We ran r²SCAN on Chevrel-phase Mo3S4 and found that its V/N is 19.3 Å³/atom. In the lab, it shows a volume of 18.99 Å³/atom (diffraction).
We ran HSE06 on Al3N4Sc [Pm-3m] and found that its V/N is 9.1 Å³/atom.
We ran r²SCAN on Ga7TcSi8O28 [P1] and found that its V/N is 10.9 Å³/atom.
We ran r2SCAN+rVV10 on O9Ti4Tl2 [C2/m] and found that its V/N is 13.7 Å³/atom. In experiments on it, the volume is 13.78 Å³/atom (diffraction).
We ran r2SCAN+rVV10 on B8Li3N8 [C2/m] and found that its V/N is 9.1 Å³/atom.
We ran r²SCAN on Ag2Ga [P-62m] and found that its V/N is 16.8 Å³/atom.
We ran LAK on Ba24Ca24Mg23P46Si3 [Cm] (no spin) and found that its V/N is 26.8 Å³/atom.
When BaInPbPdRh [P4/nmm] is calculated with r²SCAN, the V/N is 24.9 Å³/atom.
We ran r2SCAN+rVV10 on BaLa2SbTe2 [P-3m1] and found that its V/N is 36.8 Å³/atom.
We ran r2SCAN+rVV10 on Ca2SeS [P-4m2] and found that its V/N is 32.7 Å³/atom.
When CuPt2S4 [Fd-3m] is calculated with r²SCAN, the V/N is 17.7 Å³/atom.
When Co3Ni2Te8 [P-3m1] is calculated with r²SCAN, the V/N is 21.3 Å³/atom.
We ran r²SCAN on Co6GeSi [P4/mmm] and found that its V/N is 11.0 Å³/atom.
When HfS6Sn2 [P-31m] is calculated with r2SCAN+rVV10, the V/N is 23.2 Å³/atom.
We ran r2SCAN+rVV10 on LiBaInS3 [Imm2] and found that its V/N is 23.4 Å³/atom.
We ran r2SCAN+rVV10 on As2O4Zn [P42/mbc] and found that its V/N is 14.0 Å³/atom. Experiment gives As2O4Zn (P21/c) a volume of 14.33 Å³/atom (diffraction).
We ran r2SCAN+U on CsVO2 [P212121] and found that its V/N is 19.2 Å³/atom.
When Ni5O6 [Cm] is calculated with r2SCAN+U+rVV10, the V/N is 9.1 Å³/atom.
When As4CsIrRu3Sr [Pmm2] is calculated with r²SCAN, the V/N is 22.3 Å³/atom.
When TbNiP [P63/mmc] is calculated with r²SCAN, the V/N is 16.9 Å³/atom.
When CuHTe [P213] is calculated with r2SCAN+rVV10, the V/N is 20.8 Å³/atom.
When AlFe13 [P4/mmm] is calculated with r²SCAN, the V/N is 11.9 Å³/atom.
We ran HSE06 on CaO10Si2Sr5 [P21] and found that its V/N is 14.3 Å³/atom.
When Al2C3MgSi [Pmmn] is calculated with r²SCAN, the V/N is 11.0 Å³/atom.
When Ba6HfO18Sn5 [P-3m1] is calculated with HSE06, the V/N is 14.1 Å³/atom.
We ran r2SCAN+rVV10 on Ba3GeO [Pbcm] and found that its V/N is 30.4 Å³/atom.
We ran r²SCAN on N5Ti4 [I4/m] and found that its V/N is 10.2 Å³/atom.
We ran r²SCAN on O20Ru8Sr [P-421m] and found that its V/N is 12.3 Å³/atom.
When Ba2H2O2Zn [I4/mmm] is calculated with HSE06, the V/N is 16.8 Å³/atom.
We ran r²SCAN on As7Ho2Rh12 [P-3] and found that its V/N is 15.7 Å³/atom.
When Fe10GaB3 [Fm-3m] is calculated with r²SCAN, the V/N is 10.8 Å³/atom.
When La2O4Pb [Fd-3m] is calculated with r²SCAN, the V/N is 19.7 Å³/atom.